Simulation summary

With rigid-ion Morse (force field), we obtain for ZrGeO<sub>4</sub> (space group No. 119) (remark: doubtful: it relaxed to a cell whose proportions differ from the given one's by over 8%) an elastic constant C<sub>44</sub> of 60.75 GPa, a ν<sub>VRH</sub> of 0.331, a polycrystalline longitudinal sound velocity of 7.997 km s⁻¹, a polycrystalline shear wave velocity of 4.020 km s⁻¹ and a Debye temperature from elastic wave velocities of 581.1 K.
Calculations on CdSnSSe (space group No. 123) with MACE-MPA-0 (machine-learned potential) yield an elastic constant C<sub>44</sub> of 15.76 GPa, a ν<sub>VRH</sub> of 0.322, a polycrystalline longitudinal sound velocity of 3.629 km s⁻¹, a polycrystalline shear wave velocity of 1.858 km s⁻¹ and a Debye temperature from elastic wave velocities of 213.7 K.
With PET-OMat-S (machine-learned potential), we obtain for CuCo (space group No. 164) an elastic constant C<sub>44</sub> of 51.67 GPa, a highest phonon frequency at q = 0 for the cell used in the calculation of 300.0 cm^-1, a ν<sub>VRH</sub> of 0.322, a polycrystalline longitudinal sound velocity of 5.319 km s⁻¹, a polycrystalline shear wave velocity of 2.728 km s⁻¹ and a Debye temperature from elastic wave velocities of 405.1 K.
With r2SCAN meta-GGA, we obtain for TaTe<sub>4</sub> (space group No. 124) (remark: doubtful: differences from other cells or methods may come from unequal k-meshes, smearings or other settings) an elastic constant C<sub>44</sub> of 14.36 GPa.
Calculations on SnSi<sub>2</sub> (space group No. 156) with GFN1-xTB (tight binding) yield an elastic constant C<sub>44</sub> of 25.40 GPa, a ν<sub>VRH</sub> of 0.304, an empirical Vickers hardness estimate of 4.567 GPa, a polycrystalline longitudinal sound velocity of 5.284 km s⁻¹, a polycrystalline shear wave velocity of 2.806 km s⁻¹ and a Debye temperature from elastic wave velocities of 318.4 K.
With DFT (PBE), we obtain for ZrN (space group No. 225) (with the lattice vectors of InN) an elastic constant C<sub>44</sub> of 109.4 GPa. Experimentally, unstrained ZrN (rock salt, Fm-3m) has a C44 of 138 GPa.
With r2SCAN meta-GGA, we obtain for Pd (space group Fm-3m) an elastic constant C<sub>44</sub> of 63.05 GPa, a ν<sub>VRH</sub> of 0.394, a polycrystalline longitudinal sound velocity of 4.511 km s⁻¹, a polycrystalline shear wave velocity of 1.884 km s⁻¹ and a Debye temperature from elastic wave velocities of 257.7 K. When it is measured, the C44 is 71.73 GPa (cubic, single crystal, 300 K), the Poisson's ratio is 0.39 (fcc), the longitudinal speed of sound is 4.54 km/s (fcc, 293 K), the transverse speed of sound is 1932 m/s (polycrystal, 293 K) and the Debye temperature is 275 K (fcc, 298 K, calorimetric).
Calculations on MgZn<sub>2</sub>Se<sub>3</sub> (space group No. 156) with SevenNet-l3i5 (machine-learned potential) yield an elastic constant C<sub>44</sub> of 14.42 GPa, a ν<sub>VRH</sub> of 0.343, a polycrystalline longitudinal sound velocity of 4.110 km s⁻¹, a polycrystalline shear wave velocity of 2.008 km s⁻¹ and a Debye temperature from elastic wave velocities of 230.3 K.
Calculations on Mn<sub>2</sub>Fe<sub>2</sub>PdNi<sub>3</sub> (space group No. 99) with PET-OMat-S (machine-learned potential) yield an elastic constant C<sub>44</sub> of 97.35 GPa.
With PET-MAD-S 1.6 (machine-learned potential), we obtain for Cd<sub>3</sub>BeS<sub>3</sub>Se (space group No. 156) an elastic constant C<sub>44</sub> of 15.53 GPa, a ν<sub>VRH</sub> of 0.400, a polycrystalline longitudinal sound velocity of 4.072 km s⁻¹, a polycrystalline shear wave velocity of 1.659 km s⁻¹ and a Debye temperature from elastic wave velocities of 195.7 K.
With PET-MAD-S 1.6 (machine-learned potential), we obtain for Mg5S4Se (space group R3m) an elastic constant C<sub>44</sub> of 17.36 GPa, a ν<sub>VRH</sub> of 0.337, a polycrystalline longitudinal sound velocity of 5.944 km s⁻¹, a polycrystalline shear wave velocity of 2.944 km s⁻¹ and a Debye temperature from elastic wave velocities of 344.0 K.
With SevenNet-0 (machine-learned potential), we obtain for Cs<sub>2</sub>YTa<sub>2</sub>O<sub>8</sub> (space group No. 123) an elastic constant C<sub>44</sub> of 3.24 GPa and a ν<sub>VRH</sub> of 0.340.
With MACE-MPA-0+D3(BJ) (machine-learned potential), we obtain for wurtzite InSb (space group No. 186) an elastic constant C<sub>44</sub> of 16.34 GPa, a ν<sub>VRH</sub> of 0.324, an empirical Vickers hardness estimate of 2.666 GPa, a polycrystalline longitudinal sound velocity of 3.458 km s⁻¹, a polycrystalline shear wave velocity of 1.766 km s⁻¹ and a Debye temperature from elastic wave velocities of 180.6 K. Measurements on InSb (F-43m) find a Poisson's ratio of 0.298 (isotropic average of measured elastic constants), a longitudinal speed of sound of 3.4 km/s and a transverse speed of sound of 1.91 km/s (293 K). Measurements on InSb (phase not stated) find a Debye temperature of 205 K (listed as high-temperature value). Measurements on InSb (sphalerite, F-43m) find a Vickers hardness of 2.2 GPa (50 g load).
With DFT (PBE), we obtain for PtMg2 (space group Fm-3m) an elastic constant C<sub>44</sub> of 22.67 GPa.
Calculations on PbLaFe<sub>2</sub>O<sub>6</sub> (space group No. 155) with PET-OMat-S (machine-learned potential) yield an elastic constant C<sub>44</sub> of 57.61 GPa, a ν<sub>VRH</sub> of 0.298, a polycrystalline longitudinal sound velocity of 5.470 km s⁻¹, a polycrystalline shear wave velocity of 2.933 km s⁻¹ and a Debye temperature from elastic wave velocities of 421.1 K.
With SevenNet-0 (machine-learned potential), we obtain for Ti<sub>3</sub>Co<sub>3</sub>GeSi<sub>2</sub> (space group No. 189) an elastic constant C<sub>44</sub> of 67.96 GPa, a ν<sub>VRH</sub> of 0.363, a polycrystalline longitudinal sound velocity of 6.348 km s⁻¹, a polycrystalline shear wave velocity of 2.941 km s⁻¹ and a Debye temperature from elastic wave velocities of 416.1 K.